At the MS2 level, In$_{2}$Ga$_{5}$As$_{7}$ in Cm, No. 8 (Cm site ordering, fraction of unlike pairs = 33%) (remark: doubtful: it includes the strain energy of another functional's geometry) shows a ΔH$_{f}$ of -0.29 eV per atom. At the PET-OMAD-S+D3(BJ) (machine-learned potential) level, tetradymite-type Sb$_{2}$SeTe$_{2}$ in R$\bar{3}$m, No. 166 (biaxially strained by -0.8% in the (0001) plane) (remark: without LO-TO splitting) shows a highest phonon wavenumber at q = 0 (without LO–TO splitting) of 179 1/cm. When unstrained Sb2SeTe2 (rhombohedral tetradymite-type, R-3m) is measured, the highest zone-centre phonon is 168 cm⁻¹ (300 K, polarised micro-Raman). At the DFT-PBE level, Ga$_{8}$As$_{5}$Sb$_{3}$ in Cm, No. 8 shows a ΔH$_{f}$ of -0.25 eV per atom. According to SevenNet-l3i5 (machine-learned potential), Ti$_{2}$NbWCo$_{8}$ in Pmm2, No. 25 has a lowest zone-center optical phonon frequency (negative if imaginary) of 11.08 1/cm. According to MACE-MPA-0+D3(BJ) (machine-learned potential), MgCdZn$_{4}$O$_{6}$ in Cm, No. 8 has a lowest zone-center optical phonon frequency (negative if imaginary) of 56.43 1/cm. According to PET-MAD-S 1.6 (machine-learned potential), Hf$_{3}$ZrC$_{4}$ in P4/mmm, No. 123 (remark: without LO-TO splitting) has a highest phonon wavenumber at q = 0 (without LO–TO splitting) of 602 1/cm. At the PBE+U level, K2TlCrF6 in Fm-3m shows a net spin moment of 0.30 Bohr magnetons per atom. According to DFT-PBEsol, CuInW$_{2}$O$_{8}$ in P2, No. 3 (remark: doubtful) has an electron band mass of 1.97 m0.